First-principles data

- BaPd2Ge in R-3m, No. 166: LDA (remark: doubtful) ⟨v_F⟩ 5.652 10⁵ m/s
- Cs4AgI3 in Cmmm, No. 65, at 4 GPa: r²SCAN volume per atom 43.9 Å^3/atom
- Ga2AlBN4 in P3m1, No. 156: GGA-PBEsol polycrystalline transverse sound velocity 3.912 km/s, elastic-constant Debye temperature T_D 611.0 K
- CeZrPd2Sb2 in C2/m, No. 12, [11-20] axis strained uniaxially by +3%: GGA-PBEsol volume per atom 21.3 Å^3/atom
- Na3BrF2 in P-3m1, No. 164: HSE volume per atom 16.8 Å^3/atom
- Ca3ZnN2O in P4/mmm, No. 123: WC effective mass of electrons 1.03 m0
- yttrium niobate in P2/c, No. 13, [100] axis strained uniaxially by -1.2%: GGA-PBEsol strain energy per atom 1.294 meV/atom, uniaxial stress (tension positive) -2.848 GPa
- NaBVO4 in I-4, No. 82: MACE-MPA-0 (machine-learned potential) elastic constant C44 13.67 GPa, polycrystalline Poisson's ratio ν (Hill average) 0.335, polycrystalline longitudinal sound velocity 5.391 km/s, polycrystalline transverse sound velocity 2.685 km/s, elastic-constant Debye temperature T_D 384.2 K
- Lu2Zn2Al4SiGe in Amm2: HSE volume per atom 18.1 Å^3/atom
- Cs2PbBrI3 in Immm: optB88-vdW volume per atom 51.7 Å^3/atom
- Cs2Ag2ZrS4 in C222, No. 21: GGA-PBEsol harmonic mean of the directional hole effective masses 0.883 m0, VRH shear modulus G 15.58 GPa, Hill-averaged Young's modulus 39.23 GPa, highest phonon frequency at q = 0 for the cell used in the calculation 369.3 cm⁻¹, polycrystalline Poisson's ratio ν (Hill average) 0.259, polycrystalline longitudinal sound velocity 3.215 km/s
- In4NPAs2 in P-42m, No. 111: HSE12s DOS within ~0.2 eV of E_F 0.033 states/eV per atom, VRH shear modulus G 35.00 GPa, Hill-averaged Young's modulus 91.11 GPa, elastic constant C11 109.5 GPa, elastic constant C12 60.46 GPa, elastic constant C13 59.96 GPa
- InSnO2 in R-3m, No. 166: HSE calculated energy band gap 0.00 eV
- InSnSb in F-43m, No. 216: OFR2 DOS within ~0.2 eV of E_F 0.667 states/eV per atom, ⟨v_F⟩ 9.299 10⁵ m/s
- SrCaO2 in P4/mmm, No. 123, at 6 GPa: HSE calculated smallest valence-to-conduction band gap at the same k-point 4.897 eV
- SrMgSbH in P3m1: MACE-MPA-0 (machine-learned potential) elastic constant C44 31.03 GPa, polycrystalline Poisson's ratio ν (Hill average) 0.208, polycrystalline longitudinal sound velocity 3.608 km/s, polycrystalline transverse sound velocity 2.190 km/s, elastic-constant Debye temperature T_D 252.8 K
- ZnGa2O4 in Imma: GFN1-xTB (tight binding) VRH shear modulus G 38.14 GPa, Hill-averaged Young's modulus 101.7 GPa, polycrystalline Poisson's ratio ν (Hill average) 0.333, polycrystalline longitudinal sound velocity 5.195 km/s, polycrystalline transverse sound velocity 2.601 km/s, elastic-constant Debye temperature T_D 387.0 K; vs measured: ZnGa2O4 (Fd-3m): Young's modulus = 227 GPa (polycrystal)
- InAlO3 in R3m, No. 160: GGA-PBEsol volume per atom 10.9 Å^3/atom
- Ti4CuGa in I422, No. 97: r²SCAN DOS within ~0.2 eV of E_F 1.248 states/eV per atom, Drude ħω_p (rms average over x, y and z) 2.621 eV, ab-plane unscreened plasma frequency 2.239 eV, c-axis Drude plasma frequency 3.254 eV, bulk resistivity × MFP, directional mean 13.36 10⁻¹⁶ Ω m², bulk resistivity × MFP, basal plane 15.36 10⁻¹⁶ Ω m²
- magnesium indium sulfide in I-42m, No. 121: LDA effective mass of electrons 0.18 m0
- LiC2HO2 in P-1, No. 2, [100] axis strained uniaxially by -1.5%: PET-MAD-S 1.6 (machine-learned potential) volume per atom 9.7 Å^3/atom; vs measured: unstrained LiC2HO2 (P-1): volume = 9.79 Å³/atom (120 K, diffraction)
- Sc5AgS8 in F-43m, No. 216: LDA volume per atom 20.8 Å^3/atom
- LuCuSi in P6_3mc, No. 186: mTASK DOS within ~0.2 eV of E_F 0.151 states/eV per atom
- HgZnSe2 in R3m, No. 160: M06-SX calculated smallest valence-to-conduction band gap at the same k-point 0.895 eV